DFT results

crystal  space group  case  functional  remark  result  measured
MgSn<sub>5</sub>O<sub>6</sub>  Cm, monoclinic  P = 5 GPa  PBE0@PBE  -  theoretical smallest direct gap 1.867 eV  -
InGa<sub>4</sub>AlAs<sub>6</sub>  P3m1, trigonal  -  PET-OMat-S (machine-learned potential)  -  shear modulus (Hill average) 33.81 GPa; Young's modulus (Hill average) 84.75 GPa; elastic constant C11 104.7 GPa; elastic constant C12 38.51 GPa; elastic constant C13 26.22 GPa; elastic constant C33 124.6 GPa  -
Al3Sn  C2/m  -  PBEsol  -  density of states at the Fermi level 0.437 states/eV per atom; mean Fermi velocity 11.17 10⁵ m/s  -
Ca<sub>2</sub>Ge<sub>2</sub>Se<sub>3</sub>Te<sub>3</sub>  Cm, monoclinic  -  PBE  doubtful: it includes the strain energy of another functional's geometry  formation energy -0.67 eV/atom  -
CuHFCl  R3m, rhombohedral  -1% equibiaxial strain in (0001)  LDA  doubtful  hole mass (harmonic mean over directions) 0.819 m_e  -
SnSe  -  two-dimensional crystal, in-plane ε<sub>xx</sub> = ε<sub>yy</sub> = +1%  PBE  -  mean distance to the nearest neighbour 2.722 Å; height between the outermost atoms 2.757 Å; shortest distance from Se to its first shell of neighbours 2.722 Å  -
Ho<sub>2</sub>Co<sub>3</sub>C<sub>6</sub>  Cmmm, orthorhombic  -  PBE  -  formation energy 0.23 eV/atom  -
CrSBr  Pmmn, orthorhombic  ferromagnetic order  optB88-vdW  -  magnetic moment 1.00 μB/atom  CrSBr (orthorhombic layered van der Waals, Pmmn): saturation moment per atom 0.9167 μB (single crystal, in a saturating field, magnetization)
TaMo<sub>3</sub>C<sub>4</sub>  Pm-3m, cubic  -  SevenNet-0 (machine-learned potential)  -  lowest optical phonon at the zone centre (negative if imaginary) -133.1 cm⁻¹  -
IrS2  P-3m1  -  PBE+D3(BJ)  -  density 8.466 g/cm³; mean distance to the nearest neighbour 2.364 Å; lattice constant a 3.508 Å; lattice constant c 4.717 Å; mean distance from the S site to its 3 nearest neighbours 2.364 Å  IrS2 (orthorhombic, Pnma): density 8.43 g/cm³
TiSiC<sub>2</sub>  P3m1, trigonal  -  HSE06  -  theoretical smallest direct gap 2.221 eV  -
L12 Mg<sub>3</sub>In  Pm-3m, cubic  -  PBEsol  -  density of states within about 0.2 eV of the Fermi level 0.399 states/eV per atom; mean Fermi velocity 10.42 10⁵ m/s; shear modulus (Hill average) 20.79 GPa; Young's modulus (Hill average) 53.71 GPa; elastic constant C11 68.76 GPa; elastic constant C12 30.07 GPa  -
MoGeSi  I4mm, tetragonal  +1.6% equibiaxial strain in (001)  RPBE  doubtful: the average over energy may be far from the value at the Fermi level itself, and can even change the other way  density of states within about 0.2 eV of the Fermi level 0.137 states/eV per atom  -
PbSi<sub>2</sub>  I-4m2, tetragonal  -  r²SCAN  -  lowest optical phonon at the zone centre (negative if imaginary) 43.63 cm⁻¹  -
PdFe<sub>2</sub>Co  P-6m2, hexagonal  -  PBE  -  resistivity times mean free path, ρλ (mean over directions) 7.590 10⁻¹⁶ Ω m²; resistivity times mean free path, ρλ (in the basal plane) 6.176 10⁻¹⁶ Ω m²; resistivity times mean free path, ρλ (along c) 14.00 10⁻¹⁶ Ω m²  -
α-Ti<sub>3</sub>C<sub>2</sub>Si  -  -  PBE  -  density of states within about 0.4 eV of the Fermi level 0.303 states/eV per atom  -
LaScO<sub>3</sub>  P-3m1, trigonal  -  MACE-MPA-0+D3(BJ) (machine-learned potential)  -  formation energy -3.56 eV/atom  -
4H-ZnS  P63mc  +0.5% biaxial strain in the (0001) plane  Stillinger-Weber (force field)  -  volume 19.8 Å³/atom  unstrained ZnS (4-layer polytype, P63mc): volume 19.81 Å³/atom (diffraction)
CoB  Pnma, orthorhombic  +2.4% [010] uniaxial strain, lateral dimensions fixed  PBEsol  doubtful  density of states within about 0.2 eV of the Fermi level 0.201 states/eV per atom  -
rock-salt KBr  Fm-3m, cubic  P = 4 GPa  HSE06  -  theoretical smallest direct gap 5.952 eV  KBr (Fm-3m) at ambient pressure: band gap 7.5 eV
W<sub>6</sub>MoN<sub>7</sub>  P-6m2, hexagonal  (11-20)-plane biaxial strain: +3%, cell clamped out of plane  PBEsol  doubtful  energy relative to the unstrained cell 50.23 meV/atom  -
YCl  Pm-3m, cubic  -  LDA  -  volume 19.0 Å³/atom  -
VSi  Amm2, orthorhombic  -  PBE+D2  doubtful: it includes the strain energy of another functional's geometry  energy relative to the Cmmm structure -40.95 meV/atom  -
RuFeNiSi<sub>6</sub>  Imm2, orthorhombic  -  MACE-MPA-0 (machine-learned potential)  -  bulk modulus 155 GPa  -
In<sub>2</sub>AlN<sub>3</sub>  C2/c, monoclinic  -  LAK  -  theoretical band gap 1.76 eV  -
W<sub>2</sub>MoVS<sub>8</sub>  Pmm2, orthorhombic  uniaxial [001] strain of +2%  PBE+D3(BJ)  -  longest distance from Mo to its first shell of neighbours 2.401 Å; mean transverse strain -0.315 %  -
Cs4SnS4  P-43m  +1.5% uniaxial strain along [110]  PET-MAD-S 1.6 (machine-learned potential)  -  energy relative to the unstrained cell 0.486 meV/atom; uniaxial stress, positive in tension 0.289 GPa  -
TaSe<sub>2</sub>  -  two-dimensional crystal  r²SCAN+rVV10  -  density of states within about 0.2 eV of the Fermi level 0.592 states/eV per atom  -
zinc-blende CdS  F-43m, cubic  (110)-plane biaxial strain: -1.5%, cell clamped out of plane  PBEsol  without LO-TO splitting  highest zone-center phonon 249 cm-1  CdS (F-43m): highest zone-centre phonon 246 cm⁻¹ (film, 4.1 nm, 100 K, in situ resonant Raman)
Ti<sub>2</sub>SiTe<sub>6</sub>  C2/m, monoclinic  +2% equibiaxial strain in (001)  PBE+D3(BJ)  doubtful  energy relative to the unstrained cell 6.077 meV/atom  -
AgBiF<sub>4</sub>  R-3m, rhombohedral  -  PET-MAD-S 1.6+D3(BJ) (machine-learned potential)  -  volume 15.3 Å³/atom  -
Sc<sub>5</sub>In<sub>2</sub>N<sub>7</sub>  R-3m, rhombohedral  +1.5% equibiaxial strain in (0001)  PBE  -  hole mass (harmonic mean over directions) 0.578 m_e; energy relative to the unstrained cell 6.871 meV/atom; mean in-plane stress, positive in tension 6.203 GPa  -